TaTiSi [P4/mbm, tetragonal]; MACE-MPA-0 (machine-learned potential); V/N: 15.8 Å³/atom
AgCu3In [P-1, triclinic]; PBEsol; V/N: 14.5 Å³/atom
RbBa2TaO5 [Immm]; MACE-MPA-0 (machine-learned potential); V/N: 18.7 Å³/atom
TaNbRu6 [P4/mmm, tetragonal]; PBEsol; V/N: 14.3 Å³/atom
AlTaSe3S [C2/m, monoclinic]; r2SCAN+D3(BJ); V/N: 22.5 Å³/atom
K2AgAuSeS [Cm, monoclinic]; HISS; V/N: 26.8 Å³/atom
Ta4Co3Ir3Al6 [Fmm2, orthorhombic]; PET-OMat-S (machine-learned potential); V/N: 14.7 Å³/atom
HfSi [Fm-3m, cubic]; r2SCAN; V/N: 19.0 Å³/atom; vs experimental value: HfSi (Pnma): volume = 16.97 Å³/atom (diffraction)
Cu2ZrS3 [C2/m, monoclinic]; PET-MAD-S 1.6 (machine-learned potential); V/N: 18.9 Å³/atom
MgLa2Y [C2/m, monoclinic]; r2SCAN; V/N: 33.0 Å³/atom
Sr5TaSb3O15 [P3m1, trigonal]; r2SCAN; V/N: 13.4 Å³/atom
NbVIr6 [P-6m2]; MACE-MPA-0 (machine-learned potential); V/N: 14.6 Å³/atom
CaCuO2 [Cmmm, orthorhombic]; r2SCAN; V/N: 11.6 Å³/atom
SrAlGaS4 [I222, orthorhombic]; LDA; V/N: 22.0 Å³/atom
Pb5Se2Te3 [R-3m, rhombohedral]; HSE06; V/N: 32.4 Å³/atom
Ru8Si [C2/m, monoclinic]; r2SCAN; V/N: 13.5 Å³/atom
Lu2CCl2 [R-3m]; PET-OMAD-S+D3(BJ) (machine-learned potential); V/N: 18.8 Å³/atom
Tl2PtCl5Br [I4mm]; r2SCAN; V/N: 27.2 Å³/atom
LaFe2PN [Cmcm, orthorhombic]; PBEsol; V/N: 13.1 Å³/atom
In2NAs [Pmc21]; PBEsol; V/N: 21.0 Å³/atom
MgRh4Zn3 [R-3m, rhombohedral]; r2SCAN; V/N: 13.6 Å³/atom
beta-tridymite SiO2 [P63/mmc, hexagonal]; HSE06; V/N: 16.9 Å³/atom; vs experimental value: volume = 15.23 Å³/atom (diffraction)
NiPt3Ag5 [Imm2]; EAM (force field); V/N: 15.3 Å³/atom
PtTa2Te6 [P-1, triclinic]; rev-vdW-DF2; V/N: 27.1 Å³/atom
Ba2Cu3NiP8 [P-4m2]; r2SCAN; V/N: 18.5 Å³/atom
CrRu5 [P1, triclinic]; PBEsol; V/N: 13.0 Å³/atom
Te5S [P1, triclinic]; LDA; V/N: 30.0 Å³/atom
Sc2ZrCo3 [P4/mmm, tetragonal]; PBEsol; V/N: 15.0 Å³/atom
BaBi3 [Pm-3m]; PBEsol; V/N: 32.5 Å³/atom
chalcopyrite CdSiP2; vdW-DF2; V/N: 23.1 Å³/atom
V5Pd [Cmmm]; MACE-MPA-0 (machine-learned potential); V/N: 13.6 Å³/atom
Au3Mg4 [Fmmm]; PET-MAD-S 1.6 (machine-learned potential); V/N: 18.5 Å³/atom